Na2BaCuV2O8 (C2/c): theory against experiment

### Volume
| source | value | notes |
|---|---|---|
| r²SCAN+U | 13.35 Å³/atom | calculated |
| r²SCAN | 13.33 Å³/atom | calculated |
| measured | 13.44 Å³/atom | diffraction |

### Curie-Weiss temperature
| source | value | notes |
|---|---|---|
| r²SCAN+U | -1.7 K | calculated |
| measured | -3 K | for Cu, roughly, by magnetic susceptibility, on a polycrystal |